DFT results

Compound	Symmetry	Functional	Volume [Å³/atom]	experiment
Cs2ThO3	C2/m	r2SCAN	22	-
PoSe2	P-3m1	r²SCAN+rVV10	29	-
LaNiPb	P6_3/mmc	r2SCAN	25	-
MgPdTe	F-43m	r2SCAN	21	-
BaMnAsF	P4/nmm	r²SCAN+rVV10	21	-
Zr3InC	Pm-3m	r2SCAN	19	-
LiScCu2Al4	I4/mmm	r2SCAN	15	-
LiBaP	P4/nmm	r²SCAN+rVV10	24	-
PaRhP	P-6m2	r2SCAN	18	-
Pb2MgWO6	R-3	r2SCAN	13	Pb2MgWO6 (Pnma): volume = 12.88 Å³/atom (diffraction)
Mg3P2	R-3c	r²SCAN+rVV10	21	Mg3P2 (Pn-3m): volume = 20.75 Å³/atom (diffraction)
LaTaO4	C2/c	r2SCAN	14	LaTaO4 (Cmc21): volume = 13.63 Å³/atom (diffraction)
GaPSeS3	P1	r²SCAN+rVV10	23	-
ordered Mg0.6Zn0.4O	I4/mmm	r2SCAN	9	-
MgTiF6	Fm-3m	r2SCAN	14	-
Rh3Sn2	P-6m2	r2SCAN	18	-
AlVO4	C2/m	r2SCAN	16	-
Re8RuAl2Si3	P4/mmm	r2SCAN	14	-
Li2ZnSe2	P2/m	r2SCAN	19	-
TlPb2Nb3O10	P3m1	r2SCAN	14	-
ScGaAl3	Cmmm	r2SCAN	17	-
MoCoB4	P-6m2	r2SCAN	9	-
Rb3AuSn4	Pmmn	r2SCAN	40	-
Nb2CI2	P-3m1	r²SCAN+rVV10	21	-